First-principles data

Calculations on tetragonal Au2TaW5 [P-4m2] with r2SCAN yield a volume of 16.3 Å³ per atom. Calculations on monoclinic Al3GaPSb3 [Pm] with PBEsol yield a volume of 26.9 Å³ per atom. Experiment gives Ag2Se (P212121) a volume of 19.86 Å³/atom (290 K, diffraction). With r2SCAN+D3(BJ)-ATM, we obtain for orthorhombic silver(I) selenide [Pnma] a volume of 20.1 Å³ per atom. With PBEsol, we obtain for rhombohedral BrClCs2F12 [R-3] a volume of 17.9 Å³ per atom.